tetragonal perovskite RuSrO3 [I4/mcm] ((110) in-plane biaxial strain of -1%) was studied in TASK, where its net magnetic moment equals 0.41 μB/atom. In experiments on unstrained RuSrO3 (orthorhombic perovskite, Pnma), the saturation moment per atom is 0.28 μB.
Within DFT-r2SCAN, monoclinic Na3KN4Cl2 [Cm] is found to have a mean distance from K to its 8 nearest neighbours of 2.910 Å and a mean distance from Na to its 8 nearest neighbours of 2.741 Å.
cubic Al4TaSc [F-43m] was studied in vdW-DF-cx, where its formation energy equals -0.34 eV/atom.
BN [F-43m] was studied in DFT-r2SCAN, where its mean electronic relative permittivity equals 4.454, its long-wavelength refractive index (mean over directions) equals 2.111 and its birefringence (extraordinary less ordinary index) equals 0.000. In experiments on BN (F-43m), the electronic permittivity is 4.5 and the refractive index is 2.1 (zinc blende, 300 K, infrared). In experiments on BN (hexagonal layered (hBN), P63/mmc), the size of the birefringence is 0.9 (single crystal, at 250 nm, optically negative, imaging spectroscopic ellipsometry).
BaScAl [I4/mmm] was studied in r²SCAN+SOC (remark: doubtful: the average over energy may be far from the value at the Fermi level itself, and can even change the other way), where its density of states within about 0.2 eV of the Fermi level equals 0.467 states/eV per atom.
orthorhombic Bi2O3 [Fdd2] was studied in DFT-PBEsol, where its volume equals 23.7 Å³/atom. When Bi2O3 (P-421c) is measured, the volume is 16.88 Å³/atom (diffraction).
tetragonal BiAuO4 [I-4] was studied in DFT-HSE06, where its volume equals 16.4 Å³/atom.
tetragonal Cr2La2O3Te2 [I4/mmm] was studied in PBEsol+U (remark: not the ground state), where its net magnetic moment equals 0.89 μB/atom.
Within DFT-PBEsol, hexagonal AuAgRb2Te2 [P-6m2] is found to have a shear modulus (Hill average) of 15.09 GPa, a Young's modulus (Hill average) of 38.66 GPa, an elastic constant C11 of 77.32 GPa, an elastic constant C12 of 42.29 GPa, an elastic constant C13 of 10.75 GPa and an elastic constant C33 of 29.17 GPa.
TiMo2Ru [I4/mmm] was studied in DFT-r2SCAN, where its density of states within about 0.2 eV of the Fermi level equals 0.438 states/eV per atom.
triclinic MoN2F4 [P-1] (uniaxially strained by -1.6% along [100]) was studied in DFT (LDA), where its largest spin moment on one atom equals 0.967 μB.
In3P2As [P-3m1] was studied in PET-MAD-S 1.6 (machine-learned potential), where its shear modulus (Hill average) equals 39.62 GPa, its Young's modulus (Hill average) equals 100.5 GPa, its elastic constant C11 equals 123.1 GPa, its elastic constant C12 equals 44.51 GPa, its elastic constant C13 equals 49.51 GPa and its elastic constant C33 equals 116.2 GPa.